DFT results

Ta2W4Mo (R-3m), -0.8% uniaxial strain parallel to [0001] | EAM (force field) | atomic volume: 16.3 Å3/atom
B4P2AsSb (P-4m2) | DFT (PBEsol) | atomic volume: 13.4 Å3/atom
Ag3TaS2Te2 (C2) | HSE06 hybrid DFT | atomic volume: 28.0 Å3/atom
MoSi2C3 (P63mc) | MS-PBEl | atomic volume: 11.3 Å3/atom
BeHgS2 (P-4m2) | r2SCAN meta-GGA | atomic volume: 19.6 Å3/atom
InGa4As5 (I-4m2) | PET-OMat-S+D3(BJ) (machine-learned potential) | atomic volume: 24.0 Å3/atom
CsNdS2 (P63/mmc), -3% equibiaxial strain in (0001) | r2SCAN meta-GGA | atomic volume: 29.9 Å3/atom
Sn2ZrF8 (C2/m), +2.4% equibiaxial strain in (001) | rVV10 | atomic volume: 17.4 Å3/atom
phosphorus(III) oxide (R3m) | rev-vdW-DF2 | atomic volume: 16.8 Å3/atom; vs measured: P2O3 (P21/m): volume 16.60 Å³/atom (diffraction)
TaNO (C2/m), -3% uniaxial strain along [001] | PET-MAD-S 1.6+D3(BJ) (machine-learned potential) | atomic volume: 13.2 Å3/atom; vs measured: unstrained TaNO (C2/m): volume 13.51 Å³/atom (diffraction)
ScAlN2 (P-4m2), at 6 GPa | WC | atomic volume: 11.9 Å3/atom
Rb2CaMgF6 (Fm-3m) | r2SCAN meta-GGA | atomic volume: 15.2 Å3/atom
SrBi2SnO6 (R3) | DFT-LDA | atomic volume: 15.2 Å3/atom
SrHfF6 (Fm-3m), initialized in the R-3 phase | r2SCAN meta-GGA | atomic volume: 21.6 Å3/atom; vs measured: SrHfF6 (P21/c): volume 15.94 Å³/atom (293 K, diffraction)
NaLa2AgTe4 (P2/m) | HSE06 hybrid DFT | atomic volume: 33.1 Å3/atom
HfRuRhAl (F-43m) | DFT-LDA | atomic volume: 14.6 Å3/atom
beta-trisilicon tetranitride, -2.25% uniaxial strain parallel to [11-20] | GFN1-xTB (tight binding) | atomic volume: 11.2 Å3/atom; vs measured: unstrained Si3N4 (P63/m): volume 10.42 Å³/atom (diffraction)
Sc2C3N6 (R-3c) | r²SCAN+SOC | atomic volume: 13.5 Å3/atom
Al6AsP2Sb3 (C2/m) | HSE06 hybrid DFT | atomic volume: 19.8 Å3/atom
Cu4SSeTe2 (P3m1), +2% biaxial strain in the (10-10) plane | DFT (PBEsol) | atomic volume: 21.0 Å3/atom
RbMoTeO6 (P312), +0.5% uniaxial strain parallel to [0001] | DFT (PBEsol) | atomic volume: 17.0 Å3/atom
La2SbSe (R-3m) | OFR2 | atomic volume: 30.6 Å3/atom
RhIn2 (P4/mmm) | r2SCAN meta-GGA | atomic volume: 21.1 Å3/atom
BaCu4As2 (Cmmm), at 5 GPa | HSE06 hybrid DFT | atomic volume: 17.6 Å3/atom; vs measured: BaCu4As2 (R-3m) at ambient pressure: volume 18.09 Å³/atom (diffraction)